Computed values

Formula & Space group & Functional & Remark & Formation energy per atom [eV atom⁻¹] & observed \\
\hline
InAl$_3$Ga$_2$N$_6$ & Cm & PBE+D3(BJ) & doubtful: it includes the strain energy of another functional's geometry & -0.88 & - \\
Sr$_2$Ca$_2$Al$_6$O$_{13}$ & Fmm2 & SevenNet-l3i5 (machine-learned potential) & - & -3.03 & - \\
ordered InTe$_{0.5}$S$_{0.5}$ & Pmn2$_1$ & TPSS & doubtful: it includes the strain energy of another functional's geometry & -0.36 & - \\
ordered ScAl$_{0.5}$In$_{0.5}$Si$_2$O$_7$ & C2 & DFT (PBEsol) & - & -2.95 & - \\
MnFePdNi$_2$Pt$_3$ & Amm2 & PW91 & doubtful: it includes the strain energy of another functional's geometry & -0.22 & - \\
SnSi3Ge4 & P-43m & r2SCAN meta-GGA & - & 0.06 & - \\
Hf$_2$ZrMoC$_4$ & C2/m & DFT (PBEsol) & doubtful: it includes the strain energy of another functional's geometry & -0.79 & - \\
tin dioxide & P3$_2$21 & DFT-LDA & doubtful: it includes the strain energy of another functional's geometry & -1.55 & SnO2 (tetragonal, P42/mnm): formation enthalpy = -581 kJ/mol (293 K) \\
Rb$_{12}$IClBr$_{10}$ & C2/m & r2SCAN meta-GGA & - & -2.05 & - \\
TiV$_3$Pd$_4$Si$_4$ & Pm & DFT (PBEsol) & - & -0.65 & - \\
PdPt$_3$Hg$_2$Te$_6$ & P$\bar{3}$m1 & DFT (PBEsol) & doubtful & -0.30 & - \\
LaMnAs & P4/nmm & SevenNet-0 (machine-learned potential) & - & -0.73 & - \\
B2 RuZr & Pm-3m & SevenNet-l3i5 (machine-learned potential) & - & -0.66 & formation enthalpy = -137 kJ/mol, or -0.712 eV/atom (calorimetry) \\
ordered TlCl$_{0.5}$Br$_{0.5}$ & R$\bar{3}$m & DFT (PBEsol) & - & -0.92 & - \\
ordered Mg$_3$SbP$_{0.5}$As$_{0.5}$ & C2/m & DFT (PBEsol) & - & -0.34 & - \\
aluminum niobate & Pbcn & DFT (PBEsol) & - & -2.88 & - \\